DFT results

| Compound | Symmetry | Method | Remark | Heat of formation [eV atom⁻¹] | measured |
|---|---|---|---|---|---|
| GeVN2F2 | No. 6 | DFT-r2SCAN | doubtful: it includes the strain energy of another functional's geometry | -1.4 | - |
| Hf2TaC2N | No. 164 | LAK | doubtful: it includes the strain energy of another functional's geometry | -1.3 | - |
| HfZr5Ti4Si6 | No. 38 | SevenNet-l3i5 (machine-learned potential) | - | -0.9 | - |
| SnBi2Se4 | Cmme | DFT-PBEsol | - | -0.3 | - |
| Mn2CuAgIn8 | No. 89 | DFT-PBE | - | 0.0 | - |
| Re6InGeC2 | P4/mmm | PET-OMat-S (machine-learned potential) | - | 0.5 | - |
| HfRu3Nb2N6 | No. 156 | MACE-MPA-0 (machine-learned potential) | doubtful: it relaxed to a cell whose proportions differ from the given one's by over 8% | -0.3 | - |
| PbMnCl6 | No. 51 | DFT (LDA) | doubtful: it includes the strain energy of another functional's geometry | -0.8 | - |
| CoNiAl4 | No. 129 | DFT-PBE | - | -0.4 | - |
| SiGe2 | P-3m1 | PET-OMAD-S (machine-learned potential) | - | 0.0 | - |
| ScGaAl2O6 | No. 8 | DFT-PBEsol | - | -2.8 | - |
| PbZnSe2 | No. 166 | SevenNet-l3i5 (machine-learned potential) | - | -0.5 | - |
| K3LaBr6 | No. 225 | DFT-r2SCAN | - | -2.1 | - |
| PtCdSeTe | No. 123 | DFT (LDA) | doubtful: it includes the strain energy of another functional's geometry | -0.2 | - |
| Mg6Zn2BN | P4/mmm | DFT-r2SCAN | - | 0.0 | - |
| Pb2ZrTiO6 | P4/mmm | WC | doubtful: it includes the strain energy of another functional's geometry | -2.4 | - |
| LiSn2As2 | No. 166 | DFT (LDA) | - | -0.3 | - |
| CoFePt6 | No. 139 | DFT-PBEsol | - | -0.1 | - |
| TiNbCSi | R3m | PET-MAD-S 1.6 (machine-learned potential) | - | -0.7 | - |
| ordered Ir2Ge0.5Si0.5 | No. 166 | DFT-PBE | - | -0.1 | - |
| NiCuIn2 | C2/m | PET-OMat-S (machine-learned potential) | - | -0.1 | - |
| InSbO2Te2 | No. 65 | DFT-PBE | - | -0.6 | - |
| W7Cr | C2/m | DFT-r2SCAN | - | 0.1 | - |
| PtSi | Pm-3m | DFT-r2SCAN | - | -0.1 | PtSi (Pnma): formation enthalpy -120 kJ/mol (298.15 K) |
| In2AlSb3 | No. 156 | rSCAN | doubtful: it includes the strain energy of another functional's geometry | -0.2 | - |
| Ni3TeO6 | R3 | DFT-PBEsol | - | -0.9 | formation enthalpy -1265 kJ/mol (powder, 298 K, transpiration vapour pressure) |
| HfSnO4 | No. 166 | DFT-PBE | - | -2.5 | - |
| GaAlAsSb | No. 160 | WC | - | -0.2 | - |
| SnPt2WS8 | No. 8 | DFT (LDA) | doubtful: it includes the strain energy of another functional's geometry | -0.4 | - |
| BaSrZrTiO6 | No. 84 | DFT-PBEsol | - | -3.3 | - |
| ScTaC2 | P63/mmc | DFT-PBE | doubtful: it includes the strain energy of another functional's geometry | -0.7 | - |
| SnSi4C5 | R3m | SCAN | doubtful: it includes the strain energy of another functional's geometry | 0.0 | - |